{"formula": "BaSr2Cu6Al3", "sg": "P-3m1", "xc": "DFT (PBEsol)", "average volume per atom [Å³/atom]": 21.2}
{"formula": "HfIrSi", "sg": "Pnma", "xc": "r2SCAN meta-GGA", "average volume per atom [Å³/atom]": 15.7}
{"formula": "KNbNiAs2", "sg": "I-4m2", "xc": "r2SCAN+rVV10", "average volume per atom [Å³/atom]": 21.9}
{"formula": "Fr2SnBi2", "sg": "Ibam", "xc": "r2SCAN+rVV10", "average volume per atom [Å³/atom]": 50.4}
{"formula": "BiMnO3", "sg": "R3c", "xc": "r2SCAN+rVV10", "average volume per atom [Å³/atom]": 12.1}
{"formula": "Li2MgSnTe4", "sg": "Pc", "xc": "r2SCAN+rVV10", "average volume per atom [Å³/atom]": 32.5}
{"formula": "NaSbTe2", "sg": "R-3m", "xc": "r2SCAN+rVV10", "average volume per atom [Å³/atom]": 31.0}
{"formula": "LiZnNb3O9", "sg": "P3c1", "xc": "r2SCAN meta-GGA", "average volume per atom [Å³/atom]": 11.6}
{"formula": "Ba2RuH4", "sg": "I4/mmm", "case": "no spin", "xc": "r2SCAN meta-GGA", "average volume per atom [Å³/atom]": 18.6}
{"formula": "Mg6AuSb2", "sg": "P6_3/mcm", "xc": "r2SCAN meta-GGA", "average volume per atom [Å³/atom]": 23.4}
{"formula": "Er3Tl", "sg": "Pm-3m", "xc": "r2SCAN meta-GGA", "average volume per atom [Å³/atom]": 27.3}
{"formula": "CsSnIBr2", "sg": "Pmc2_1", "xc": "r2SCAN+rVV10", "average volume per atom [Å³/atom]": 40.2}
{"formula": "SnI2", "sg": "C2/m", "xc": "optB86b-vdW", "average volume per atom [Å³/atom]": 41.2}
{"formula": "CsPd3PbSe2", "sg": "R-3m", "xc": "r2SCAN meta-GGA", "average volume per atom [Å³/atom]": 29.4}
{"formula": "Y2Cu2In", "sg": "P4/mbm", "xc": "r2SCAN meta-GGA", "average volume per atom [Å³/atom]": 21.1}
{"formula": "TiTaN3", "sg": "R3c", "xc": "r2SCAN meta-GGA", "average volume per atom [Å³/atom]": 11.0}
{"formula": "Li2GaVO4", "sg": "I-4m2", "xc": "r2SCAN+U", "average volume per atom [Å³/atom]": 8.7}
{"formula": "Heusler ScPd2In", "xc": "DFT (PBEsol)", "average volume per atom [Å³/atom]": 17.0}
{"formula": "Cs2NaBiCl6", "sg": "P-3m1", "xc": "r2SCAN+rVV10", "average volume per atom [Å³/atom]": 31.1, "observed": "Cs2NaBiCl6 (Fm-3m): volume = 31.87 Å³/atom (298 K, diffraction)"}
{"formula": "CaPtP", "sg": "P6_3/mmc", "xc": "r2SCAN+rVV10", "average volume per atom [Å³/atom]": 19.7}
{"formula": "CsHBr2", "sg": "Immm", "xc": "r2SCAN+rVV10", "average volume per atom [Å³/atom]": 37.2}
{"formula": "ThAu2Ga2", "sg": "I4/mmm", "xc": "DFT (PBEsol)", "average volume per atom [Å³/atom]": 20.0}
{"formula": "CeRuN2", "sg": "P4/mmm", "xc": "r2SCAN meta-GGA", "average volume per atom [Å³/atom]": 12.9}
{"formula": "Zr2CuSi4", "sg": "Cmcm", "xc": "r2SCAN meta-GGA", "average volume per atom [Å³/atom]": 16.0}